## CuAu-ordered AgInSe2 (P-4m2)
B1WC results
calculated bandgap energy: 0.68 eV
measured: AgInSe2 (I-42d): band gap = 1.18 eV

## KTaF6 (Fm-3m)
TASK results
calculated bandgap energy: 8.15 eV

## YPt5As (P4/mmm)
GGA-PBEsol results
calculated bandgap energy: 0.00 eV

## ordered Ga0.25Al0.75N (R3m, no. 160)
PBE0-1/3 results
calculated bandgap energy: 5.55 eV
measured: Ga0.25Al0.75N (alloy, P63mc): band gap = 5.2 eV (film, doped, 295 K, photoluminescence)

## LaTiTaO6 (P-31c), +0.5% biaxial strain in the (0001) plane
HSE results
calculated bandgap energy: 5.23 eV

## CaZnO2 (I4_1/amd, no. 141)
HSE06@PBE results
calculated bandgap energy: 4.06 eV

## Cu5Au (C2/m, no. 12)
HSE results
calculated bandgap energy: 0.00 eV

## AuIn (P4/nmm, no. 129)
LDA (VWN) results
calculated bandgap energy: 0.00 eV
measured: AuIn (phase not stated): band gap = 0 eV (a metal, no gap)

## TiSi2 (Cmcm, no. 63), same cell size and shape as ZrSi2
HSE results
calculated bandgap energy: 0.00 eV
measured: unstrained TiSi2 (C49, Cmcm): band gap = 0 eV (metallic, no gap)

## Nb2C (P42/mnm)
HSE results
calculated bandgap energy: 0.00 eV
measured: NbC0.5 (alloy, orthorhombic): band gap = 0 eV (a metal, no gap)

## Sb2O3 (P21/c)
GW (G₀W₀@HSE06) results
calculated bandgap energy: 3.73 eV
measured: Sb2O3 (senarmontite, Fd-3m): band gap = 4.2 eV

## TlNaAg2Se2 (P-3m1, no. 164)
TPSSh results
calculated bandgap energy: 0.49 eV